Calculated properties

* V2IrRh (Cmmm, no. 65): HISS electronic DOS in a window of about ±0.2 eV centered on the Fermi energy 0.156 states/eV per atom
* Mo2Al3 (I4/mmm, no. 139), at 3 GPa: HSE electronic DOS in a window of about ±0.2 eV centered on the Fermi energy 0.308 states/eV per atom
* Ga4AlSb5 (Cm, no. 8), +1.6% biaxial strain in the (11-20) plane: LDA volume 28.6 A^3/atom
* TaCo2Al (Fm-3m), -1% biaxial strain in the (001) plane: MVS net magnetization 0.50 Bohr magnetons per atom; vs expt.: unstrained TaCo2Al (Fm-3m): saturation moment per atom = 0.375 μB
* HfTe5 (Cmcm), on the lattice of CrTe5: r2SCAN+rVV10 electronic DOS in a window of about ±0.4 eV centered on the Fermi energy 0.149 states/eV per atom, shear modulus (VRH average) 17.68 GPa, E_Hill 45.54 GPa, VRH Poisson's ratio 0.288
* Ag8Cu (P-3m1, no. 164): HSE calculated band-gap energy 0.00 eV
* Mn2AgAl3 (P4/mmm, no. 123), -4.5% uniaxial strain along [001], other dimensions held: PET-OMat-S (machine-learned potential) E_strain 12.51 meV atom⁻¹, tension-positive uniaxial stress -6.022 GPa
* VCu (P4/mmm, no. 123): PET-OMat-S (machine-learned potential) K_0 160 GPa
* Co3Ga2Ge (Cmmm), spins ferromagnetic: GGA-PBEsol net magnetization 0.24 Bohr magnetons per atom
* C4Cl3CoO4Pb (R3), on the lattice of C4Cl3CoO4Ge: TM calculated direct band gap 2.115 eV
* SnPtTe4 (C2/m, no. 12): MS2 (remark: doubtful: it includes the strain energy of another functional's geometry) ΔH_f -0.29 eV atom⁻¹
* β-PbO (Pbcm, no. 57), +3.6% biaxial strain in the (100) plane: r2SCAN+rVV10 (remark: doubtful: two programs disagree under rev-vdW-DF2) E_strain 13.63 meV atom⁻¹
* MoCo7 (P-6m2, no. 187): PBEsol+SOC electronic DOS in a window of about ±0.2 eV centered on the Fermi energy 0.917 states/eV per atom, max. atomic spin moment m_s 1.552 Bohr magnetons, largest orbital moment magnitude on any atom 0.069 Bohr magnetons
* VAu3 (I4/mmm, no. 139): MACE-MPA-0 (machine-learned potential) (remark: not the ground state) K_0 137 GPa
* Pb2SnZnS4 (P4/mmm, no. 123): HSE E_onset (α = 10 μm⁻¹) 1.877 eV, reflectivity at 589 nm 44.34 %, refractive index at 589 nm 4.778, k (589 nm) 0.975, refractive index at 193 nm 1.175, k (193 nm) 1.878
* LiAgSO4 (I-4, no. 82): GGA-PBEsol calculated direct band gap 3.227 eV
* MnOsCo6Ga4 (I4/mmm, no. 139): GGA-PBEsol net magnetization 0.14 Bohr magnetons per atom
* AgCu2GaSe4 (I-42m, no. 121): PET-OMat-S (machine-learned potential) elastic tensor component C44 17.25 GPa, VRH Poisson's ratio 0.400, polycrystalline longitudinal elastic wave velocity v_l 3.698 km s⁻¹, isotropic aggregate V_S 1.513 km s⁻¹, Debye temperature derived from elastic moduli 179.3 K
* Sr3MoO6 (P21/c, no. 14), -1% biaxial strain in the (100) plane: r²SCAN (remark: doubtful) harmonic average of the effective mass of holes over crystal directions 3.654 m_e
* Cs2KVF6 (Fm-3m): PBEsol+DMFT largest persistent d-electron local moment in the paramagnet 1.960 Bohr magnetons, maximum instantaneous local moment of a d shell 2.076 Bohr magnetons
* ZrSe3, 2D sheet: LDA work function φ 5.32 eV
* SnBi4S7 (Cm, no. 8), on the lattice of GeBi4S7: r2SCAN+rVV10 calculated direct band gap 0.455 eV
* H4PbAsCl3 (R3, no. 146): GGA-PBEsol density 3.620 g/cm3, avg. NN distance r_NN 1.950 Å, unit-cell parameter a 7.838 Å, unit cell dimension c 10.15 Å, ⟨d⟩ from the As site to its 4 NNs 1.516 Å
* K2MgI4 (Cmmm, no. 65): GGA-PBEsol density 3.221 g/cm3, avg. NN distance r_NN 3.089 Å, unit-cell parameter a 10.43 Å, lattice constant b 13.67 Å, unit cell dimension c 4.414 Å, ⟨d⟩ from the K site to its 6 NNs 3.458 Å
* Ag2HgSnSTe3 (Cm), +0.8% biaxial strain in the (010) plane: OFR2 (remark: doubtful: the gap is so narrow that the bands may be crossed or inverted) calculated band-gap energy 0.04 eV
* ScGaB2O6 (R-3, no. 148), on the lattice of LuScB2O6: r²SCAN conduction-band effective mass 1.91 m_e
* BaMoS4 (I41/a, no. 88), +2.4% biaxial strain in the (001) plane: HSE calculated band-gap energy 1.92 eV
* Ag2TeS (Cmc21): GGA-PBEsol unit-cell parameter a 4.437 Å, lattice constant b 10.35 Å, unit cell dimension c 8.223 Å, density 6.606 g/cm3, avg. NN distance r_NN 2.524 Å
* Cs3H2F (P-3m1): PBEsol+D3 ΔH_f -1.05 eV atom⁻¹
* SrCaSiO4 (Cmcm, no. 63): EV93 conduction-band effective mass 0.64 m_e
* alpha-Sr2VO4 (I4/mmm), +0.75% biaxial strain in the (001) plane: r²SCAN electronic DOS in a window of about ±0.2 eV centered on the Fermi energy 0.327 states/eV per atom, spin polarization around the Fermi energy 98.53 %, max. atomic spin moment m_s 0.998 Bohr magnetons, E_strain 1.145 meV atom⁻¹, mean in-plane stress (negative in compression) 1.765 GPa
* LaLu2TaO7 (Cmcm): LDA (remark: doubtful: it includes the strain energy of another functional's geometry) ΔH_f -3.73 eV atom⁻¹